Computed values

SiO$_{2}$ (C2/c) by DFT (PBE) => average volume per atom 15.5 Å3/atom [observed: volume = 17.22 Å³/atom (diffraction)]
PbSe, 2D sheet by DFT (PBE) => computed bandgap 1.22 eV
ZnCoO$_{2}$ (P3m1), +1.5% equibiaxial strain in (0001) by TPSS (remark: not the ground state) => maximum local spin moment 2.562 μ_B
ZnSnO3 (R32), +1.2% biaxial strain in the (0001) plane by DFT (PBE) => strain perpendicular to the (0001) plane -0.962 %
Zn$_{2}$MgO$_{3}$ (R3), under 15 GPa pressure by DFT (PBEsol) => conduction-band effective mass 0.24 mₑ
Si$_{5}$CGe$_{4}$ (I-4m2), +2% equibiaxial strain in (001) by PET-OMAD-S (machine-learned potential) => total energy per atom referenced to zero strain 6.898 meV/atom, half-trace of the in-plane stress tensor (compression negative) 2.897 GPa
CdSnTe$_{2}$ (R-3m), +1.12% [0001]/[11-20] shear strain by RPBE => electronic density of states near the Fermi level (within about 0.2 eV) 0.239 states/eV per atom, mean Fermi velocity ⟨v$_{F}$⟩ 6.107 10⁵ m/s
AlGaN$_{2}$ (P4/mmm), under uniaxial strain of -3% in the [001] direction by DFT (PBE) => average transverse strain 1.039 %
HfSi$_{2}$C$_{2}$Sn (Imm2), at the lattice parameters of GeSi$_{2}$C$_{2}$Sn by DFT (PBE) => electronic density of states near the Fermi level (within about 0.2 eV) 0.242 states/eV per atom
FeSi-type OsSi by DFT (r2SCAN) (remark: without LO-TO splitting) => ω$_{max}$(Γ) 479 cm⁻¹
GeSn$_{2}$N$_{4}$ (Pm) by DFT (PBEsol) => average volume per atom 14.8 Å3/atom
AlGaAs$_{2}$ (P3m1) by AM05 => formation energy -0.36 eV per atom
HgPb$_{2}$H$_{6}$ (I4/mmm) by DFT (LDA) => electronic density of states near the Fermi level (within about 0.2 eV) 0.206 states/eV per atom
GeSi$_{2}$C$_{2}$Sn (P3m1) by DFT (PBEsol) => average volume per atom 15.4 Å3/atom
cubic PbTiO3 (Pm-3m) by DFT (PBEsol) => computed bandgap 1.58 eV
Bi$_{2}$SnPb (R3m) by DFT (LDA) => average volume per atom 31.0 Å3/atom
NbV$_{2}$TiO$_{8}$ (C2/m), +1.6% equibiaxial strain in (010) by DFT (PBE) => longest O–neighbour distance in the first coordination sphere 2.056 Å, strain perpendicular to the (010) plane -0.920 %
monoclinic NiP$_{2}$ (C2/c), -1.6% equibiaxial strain in (100) by DFT (LDA) (remark: without LO-TO splitting) => ω$_{max}$(Γ) 503 cm⁻¹
Sn$_{4}$Ge$_{7}$Si (P3m1) by DFT (r2SCAN) => formation energy 0.08 eV per atom
Al$_{5}$Ga$_{3}$Sr$_{2}$ (P2), under 4 GPa pressure by DFT (PBEsol) => average volume per atom 20.1 Å3/atom
CoIr$_{2}$Ru$_{3}$ (C2/m) by DFT (PBE) => total magnetic moment per atom 0.10 Bohr magnetons per atom
InAu (P3m1), -1% equibiaxial strain in (0001) by PW91 => electronic density of states near the Fermi level (within about 0.4 eV) 0.339 states/eV per atom
SnS$_{2}$ (Fd-3m) by DFT (PBEsol) => direction-averaged hole mass m$_{h}$ (harmonic mean) 0.803 mₑ
Co$_{4}$MoTi (R-3m) by WC (remark: doubtful: it includes the strain energy of another functional's geometry) => formation energy -0.15 eV per atom